compound, symmetry, system, method, remark, result, observed
Ga4InP5, I-4m2, -, vdW-DF-cx, -, heat of formation -0.34 eV/atom, -
Au6Sb3Te2Se, Cm, -, DFT (r2SCAN), -, heat of formation -0.02 eV/atom, -
B2 CoSi, -, -, DFT (r2SCAN), -, heat of formation -0.34 eV/atom, "CoSi (P213): formation enthalpy -94.59 kJ/mol (298 K, Knudsen effusion mass spectrometry)"
Cu4PtTi, F-43m, -, SG4, -, "near-Fermi-level density of states (DOS, window half-width ≈ 0.2 eV) 0.402 states/eV per atom", -
AlInSc2N4, P4mm, "ε_biax = +2.25% in the (001) plane, all other strains zero", TPSSh, -, calculated minimum direct band gap 1.194 eV, -
Y2Ag3, I4/mmm, on the lattice of Sc2Ag3, DFT (PBEsol), -, minimum optical phonon frequency ω_min at the Γ point (imaginary modes negative) 106.4 1/cm, -
Sn3InLa6, Pmm2, -, DFT (PBEsol), without LO-TO splitting, top zone-centre optical mode 156 1/cm, -
Cu2LuBaGe2, P-3m1, -, DFT (LDA), -, volume 20.3 Å³/atom, -
Al2ZnW, I-4m2, -1% (001) biaxial strain, DFT (PBEsol), -, calculated band-gap energy 0.00 eV, -
AlKGe, P-6m2, -, DFT (PBEsol), doubtful: the gap is so narrow that the bands may be inverted, hole effective mass (harmonic mean over directions) 0.432 mₑ, -
BeCdSSe, Pmn21, +1.6% (001) biaxial strain, DFT (r2SCAN), -, minimum optical phonon frequency ω_min at the Γ point (imaginary modes negative) 48.62 1/cm; average high-frequency dielectric constant 5.622; mean long-wavelength refractive index 2.371, -
LiIrBiAsO6, R3, -, hybrid DFT (HSE06), -, heat of formation -1.23 eV/atom, -
Hf2Ti2CN3, P-3m1, on the lattice of Hf2Zr2CN3, OFR2, -, calculated band-gap energy 0.00 eV, -
Ag2InAu, P4/mmm, -, DFT (r2SCAN), without LO-TO splitting, top zone-centre optical mode 141 1/cm, -
LuH2I, R-3m, -, r2SCAN+D3(BJ), -, calculated minimum direct band gap 2.210 eV, -
GaIn4YN6, C2/m, keeping the ScIn4GaN6 lattice, hybrid DFT (HSE06), -, mean distance to the closest neighbouring atom 2.230 Å; ⟨d⟩ from the Y site to its 6 NNs 2.312 Å, -